DFT results

| Compound | Symmetry | System | Theory | Remark | Result | experiment |
|---|---|---|---|---|---|---|
| Fe$_4$TeSeO$_{12}$ | No. 65 | - | RPBE | - | magnetic moment 0.30 μ_B/atom | - |
| TaFeSr$_2$O$_6$ | No. 123 | uniaxial ε_[100] = +1.6%, ε$_⊥$ = 0 | SevenNet-0 (machine-learned potential) | - | strain energy per atom 3.108 meV/atom; uniaxial stress σ (positive in tension) 4.646 GPa | - |
| Al$_2$InSc$_3$N$_6$ | No. 156 | pressurized to 4 GPa | PET-OMAD-S (machine-learned potential) | - | lowest zone-center optical phonon frequency (negative if imaginary) 92.84 1/cm | - |
| 2H-carborundum | No. 186 | +1% [0001] uniaxial strain | PBE | - | mean transverse normal strain -0.078 % | - |
| TmFe2C2 | Fddd | - | PBE | - | E$_f$ -0.29 eV atom⁻¹ | - |
| Ni$_2$Pt$_3$Mn | No. 10 | - | PET-OMat-S (machine-learned potential) | - | Hill-averaged shear modulus G$_H$ 90.46 GPa; Hill-averaged Young's modulus 233.3 GPa; Hill-averaged Poisson ratio 0.289; polycrystalline longitudinal sound velocity 4.407 km s⁻¹; transverse sound velocity v$_t$ of the polycrystalline aggregate 2.400 km s⁻¹; Debye temperature (elastic) 336.0 K | - |
| SnSi$_7$ | No. 156 | keeping the GeSi$_7$ lattice | PET-MAD-S 1.6 (machine-learned potential) | - | lowest zone-center optical phonon frequency (negative if imaginary) 55.11 1/cm | - |
| Zn$_4$Cd$_4$STe$_7$ | No. 8 | biaxially strained by +1% in the (100) plane | PBE | - | calculated lowest direct band-gap energy E$_{dir}$ 0.486 eV | - |
| GaAlAs2 | P-4m2 | -1.5% biaxial strain in the (001) plane | PBEsol | - | calculated band gap E$_g$ 1.13 eV | - |
| PbSnBa$_2$O$_6$ | No. 225 | - | MACE-MPA-0+D3(BJ) (machine-learned potential) | without LO-TO splitting | highest optical phonon frequency at Γ 699 1/cm | - |
| InAuAg$_2$ | No. 225 | - | PBE | - | E$_f$ -0.05 eV atom⁻¹ | - |
| AlNi$_2$Co$_2$Si$_7$ | No. 42 | - | r2SCAN | - | E$_f$ -0.45 eV atom⁻¹ | - |
| alpha-GeTe | R3m | +0.8% biaxial strain in the (11-20) plane | PET-OMat-S (machine-learned potential) | - | cell volume per atom 28.7 Å³/atom | unstrained GeTe (Fm-3m): volume 27.27 Å³/atom (diffraction) |
| FeNi | No. 221 | - | PW91 | - | density of electronic states g(E) within roughly 0.2 eV on either side of the Fermi level 1.539 states/eV per atom; average electron speed at the Fermi level 2.678 10⁵ m/s; spin polarization near the Fermi level -78.48 %; largest atomic spin magnetic moment 2.728 Bohr magnetons | FeNi (alloy, Fm-3m): ordered moment 2.6 μB (for Fe, neutron diffuse scattering) |
| dicopper tin trisulfide | No. 8 | ordered Imm2 structure | PBE | - | cell volume per atom 20.7 Å³/atom | Cu2SnS3 (Cc): volume 20.11 Å³/atom (diffraction) |
| AlV | No. 187 | +4.5% equibiaxial strain in (0001), other strain components zero | PET-OMat-S (machine-learned potential) | without LO-TO splitting | highest optical phonon frequency at Γ 344 1/cm | - |